DFT results

Ba2Nb2O5N (I4/mmm); r2SCAN; D_calc: 6.66 g cm⁻³; energy above the lowest-energy combination of other phases: -3 meV atom⁻¹; cohesive energy per atom: 6.44 eV per atom; density of states at the Fermi energy: 0.19 per eV per atom
triclinic Co12[BO(OH)2](OH)23 (P1, triclinic); r2SCAN+U+rVV10 (remark: the magnetic order is undecided); net spin moment: 0.38 μB/atom
monoclinic Y4Bi4AuRhSn6O28 (P2, monoclinic); r2SCANh; ΔEf: -2.02 eV per atom
trigonal GaAl5P6(21-30) surface (P31m, trigonal); r2SCAN+rVV10; specific surface energy: 1.06 J/m2
triclinic GdIn17As6Se36 (P1, triclinic); r2SCAN+rVV10; ΔEf: -0.57 eV per atom
trigonal CsSi21As3 (P-31m, trigonal); r2SCAN; bulk modulus B: 65 GPa
PdAs2 (Pa-3); the RPA on the volume (on r2SCAN's orbitals); equilibrium volume V0 within the random phase approximation (RPA): 18.18 Å3/atom; vs measured: volume = 17.81 Å³/atom (diffraction)
monoclinic HgGaO2 (C2/m, monoclinic); r2SCANh; computed minimum vertical gap between the valence and conduction bands: 1.65 eV; computed Eg (with SOC): 0.42 eV; D_calc: 9.31 g cm⁻³; energy above the lowest-energy combination of other phases: 24 meV atom⁻¹
orthorhombic Mg7Zn10As2Te14 (Fmm2, orthorhombic); DD-r2SCANH with spin-orbit coupling; computed E_gap: 2.24 eV
orthorhombic K3Pr4CuPd24O32 (Imm2, orthorhombic); PBEsol; D_calc: 8.13 g cm⁻³; energy above the lowest-energy combination of other phases: 1 meV atom⁻¹; density of states at the Fermi energy: 0.24 per eV per atom
NiAs-type titanium arsenide(10-10) surface; RPBE; Ead of N using RPBE: -0.73 eV
orthorhombic CoIr (Pmma, orthorhombic); r2SCAN; net spin moment: 0.00 μB/atom